Simulation summary

Q: What does PET-OMat-S (machine-learned potential) give for CdZnTe2 [P-4m2] (3 + 3 superlattice)?
A: The directionally averaged lattice thermal conductivity κL at 300 K is 3.933 W/mK, the phonon thermal conductivity κph in the plane normal to c at 300 K is 4.293 W/mK, the c-axis component of the lattice thermal conductivity tensor at 300 K is 3.213 W/mK and the average κL at 300 K (isotopically pure) is 4.006 W/mK.
Experimentally, Cd0.5Zn0.5Te (alloy, F-43m) has a thermal conductivity of 2.473 W/(m K) (295 K, photopyroelectric diffusivity and effusivity).

Task: estimate the BLYP result for MnFeZn4 [P4/mmm] (+0.8% uniaxial strain along [100]).
Answer: density of states N(E) averaged over approximately EF ± 0.2 eV 0.556 states/eV per atom, electron spin polarization in an energy window around EF -26.38 % and maximum spin magnetic moment on a single atom 2.863 μ_B

Q: What does r2SCAN give for InAl2PAs2 [Immm]?
A: The mean atomic volume is 19.0 Å³ per atom.

Q: What does PET-OMAD-S (machine-learned potential) give for anticotunnite dilithium oxide (-0.8% uniaxial strain along [100])?
A: The strain energy is 0.259 meV/atom and the uniaxial stress (tension positive) is -1.344 GPa.

Q: What does LDA give for full-Heusler Ga2IrLi?
A: The density of states N(E) averaged over approximately EF ± 0.2 eV is 0.384 states/eV per atom and the mean magnitude of the group velocity on the Fermi surface is 8.251 10⁵ m/s.

Task: estimate the r2SCAN result for Mg2SiO4 (dimagnesium silicate) [P-3m1] (+2.4% uniaxial strain along [11-20]).
Answer: lattice parameter c 4.765 Å, crystallographic density Dx 3.164 g cm⁻³, mean nearest-neighbour distance 1.766 Å, min. O–1NN distance 1.615 Å, first-shell O bond distance (max.) 1.656 Å and average transverse strain -0.587 %
Measurements on unstrained Mg2SiO4 (forsterite, Pnma) find a density of 3.2 g/cm³ (specific gravity).

Q: What does r2SCAN give for Al8Zr3La [P3m1]?
A: The crystallographic density Dx is 4.611 g cm⁻³, the mean nearest-neighbour distance is 2.811 Å, the a-axis length is 5.357 Å, the lattice parameter c is 9.106 Å and the average La-site bond length (16 nearest neighbors) is 3.276 Å.

Task: estimate the MS0 result for ZrAg2F6 [P-31m].
Answer: electron effective mass m* 0.64 m_e